Within PBEsol, Ge1 Mn4 Si3 [R3] is found to have a lattice constant a of 6.364 Å and a lattice constant c of 7.867 Å.

Within PBE, the (11-20) surface of NiCu2Al4 [R3m] (4.1 Å film) (remark: doubtful) is found to have a density of states within about 0.2 eV of the Fermi level of 0.721 states/eV per atom.

A neutral In vacancy in rock-salt InN [Fm-3m] (32-atom cell, In-rich) was studied in MACE-MPA-0 (machine-learned potential), where its defect formation energy equals 2.02 eV.

Within HSE03, a neutral arsenic-on-phosphorus antisite (site 1 of 2) in As3 In5 P2 [Cm] (30-site supercell) is found to have a calculated widest gap near the Fermi level of 0.320 eV and a calculated gap between filled and empty levels of 0.320 eV. Measurements on As3 In5 P2 (alloy, F-43m) find a band gap of 0.79 eV (film, 77 K, photoluminescence).

Within PET-OMAD-S (machine-learned potential), Hg3In [Pmmn] is found to have an energy of formation of -0.02 eV/atom.

lithium metaniobate (LiNbO3) [C2/m] was studied in PBE, where its volume equals 12.6 Å³/atom. In experiments on LiNbO3 (R3c), the volume is 10.63 Å³/atom (293 K, diffraction).

Within r²SCAN, the (110) surface plane of Ge1 Mo1 Si1 [C2/m] (film thickness 6.0 Å) is found to have a work function of 4.96 eV.

Within PBEsol, Cl6 Cs1 Rb1 Sn1 [F-43m] is found to have a transverse speed of sound in a polycrystal of 1.379 km/s and an elastic Debye temperature of 147.3 K.

Ge2 Nb1 Si2 Ta1 Ti2 [Pmm2] was studied in PBE, where its density of states within about 0.4 eV of the Fermi level equals 0.505 states/eV per atom and its energy of mixing from TiNbSiGe and TiTaSiGe in the Pmmn structure equals -0.422 meV/atom.

Within PBEsol, Co1 Fe1 Ni1 Pt1 [Pm] is found to have a mean distance from Pt to its 12 nearest neighbours of 2.600 Å.

Within vdW-DF-cx, the (100) surface plane of tetrapalladium sulfide (Pd4S) [P-42_1c] (film thickness 7.8 Å) is found to have a density of states within about 0.2 eV of the Fermi level of 0.729 states/eV per atom.

The (010) surface plane of Cu2 In1 La1 O4 [C2/m] (film thickness 7.3 Å) was studied in r²SCAN, where its surface energy equals 0.70 J/m2.